Calculated properties

PBEsol gives titanium molybdenum germanide (TiMoGe₄) in #123 a calculated band gap of 0.00 eV.
HSE06@PBE predicts that GaAl2N3 in I4/mmm (+2% uniaxial strain along [100]) has a calculated band gap of 3.83 eV. Experimentally, GaAl2N3 (alloy, P63mc) has a band gap of 4.87 eV (film, optical transmittance and reflectance).
r2SCAN predicts that wurtzite ZnS has a calculated band gap of 2.82 eV. When it is measured, the band gap is 3.91 eV (2H, 2 K, gap at Gamma).
HSE06 predicts that aluminum nitride (AlN) has a calculated band gap of 5.54 eV. Experimentally, it has a band gap of 6.2 eV (wurtzite, 298 K).
r2SCAN predicts that HfWVC2 in R3m has a calculated band gap of 0.00 eV.
mBJ gives AlBN₂ in #156 (+2.4% biaxial strain in the (10-10) plane) a calculated band gap of 5.17 eV.
r²SCAN+D3(BJ) gives rock-salt CaS in Fm-3m a calculated band gap of 2.75 eV. In experiments on it, the band gap is 4.41 eV.
HSE06 predicts that potassium sodium copper oxide (KNa₂CuO₂) in #107 (at 8 GPa) has a calculated band gap of 3.50 eV.
WC predicts that Al₂GaNP₂ in #156 (-1.5% biaxial strain in the (0001) plane) has a calculated band gap of 0.00 eV.
r2SCAN gives scandium indium aluminum nitride (ScInAl₂N₄) in #160 a calculated band gap of 2.03 eV.
HSE06@PBE predicts that hexagonal ZnSe (at 2 GPa) has a calculated band gap of 2.57 eV. Experiment gives ZnSe (wurtzite, P63mc) at ambient pressure a band gap of 2.8 eV (0 K, direct).
TPSS gives zinc-blende SiC (-3% uniaxial strain along [001], other dimensions held) a calculated band gap of 1.14 eV. In experiments on unstrained SiC (3C, F-43m), the band gap is 2.36 eV (300 K).
MS2 predicts that indium scandium nitride (InScN₂) in #115 has a calculated band gap of 1.31 eV.
HSE06@PBE gives zinc telluride (ZnTe) (at 1 GPa) a calculated band gap of 2.31 eV. In experiments on ZnTe (cubic, F-43m) at ambient pressure, the band gap is 2.26 eV (300 K).
PBEsol gives AlB2-type ScB₂ (at 15 GPa) a calculated band gap of 0.00 eV. Experiment gives ScB2 (P6/mmm) at ambient pressure a band gap of 0 eV (a metal, no gap).
GW (G0W0 from PBE) gives Mg2Si in Fm-3m (-0.75% uniaxial strain along [110]) a calculated band gap of 0.50 eV. When unstrained Mg2Si (antifluorite, Fm-3m) is measured, the band gap is 0.77 eV (0 K, indirect).
GW (G0W0 from PBE) gives InAl2PAs2 in I-4m2 a calculated band gap of 1.93 eV.
HSE06@PBE predicts that rubidium yttrium sulfide (RbYS₂) in #166 (-0.8% biaxial strain in the (0001) plane) has a calculated band gap of 3.27 eV. In experiments on RbYS2 (R-3m), the band gap is 4.04 eV (doped, band edge in photoluminescence excitation).
PBEsol gives vacancy-ordered double perovskite PtRb₂Cl₆ a calculated band gap of 1.80 eV.
LDA predicts that NiSi₃P₄ in #121 (+2% biaxial strain in the (001) plane, other dimensions held) has a calculated band gap of 0.22 eV.
HSE06@PBE predicts that Ga₃P₂N in #119 has a calculated band gap of 1.10 eV.
HSE06@PBE predicts that 1T-SnS₂ (-2.25% uniaxial strain along [1-100], other dimensions held) (remark: doubtful: the step to a band edge, which was taken from another method's bands, may not hold here) has a calculated band gap of 1.93 eV. Experimentally, unstrained SnS2 (2H polytype, hexagonal layered, P-3m1) has a band gap of 2.48 eV (single crystal, 0 K, FTIR optical absorption).
PBE0 predicts that Si₂GeSn in #25 (+2.25% biaxial strain in the (001) plane) (remark: doubtful: the step to a band edge, which was taken from another method's bands, may not hold here) has a calculated band gap of 1.24 eV.
PBE predicts that CdZnC₂O₆ in #148 has a calculated band gap of 3.07 eV.
PBE gives intermetallic TiWCuNi in #216 a calculated band gap of 0.00 eV.
r2SCAN gives sodium chloride (NaCl) a calculated band gap of 6.07 eV. In experiments on NaCl (Fm-3m), the band gap is 8.8 eV (single crystal, approximate, from Wannier-Mott exciton series limit).
HSE06@PBE predicts that potassium telluride (K₂Te) in #225 (at 1.5 GPa) has a calculated band gap of 3.17 eV.
HSE03 gives gold iodide (AuI) in #216 a calculated band gap of 0.48 eV.
PBE gives GeSi₃ in #156 (-0.5% uniaxial strain along [0001]) a calculated band gap of 0.48 eV.
PBE+SOC predicts that intermetallic Pt₂Ga₃ in #164 (+1.5% biaxial strain in the (0001) plane, other dimensions held) has a calculated band gap of 0.00 eV.
revPBE predicts that CsCl-type AgSc (at 2.5 GPa) has a calculated band gap of 0.00 eV.
LDA predicts that AlGa3P4 in P-43m has a calculated band gap of 1.47 eV.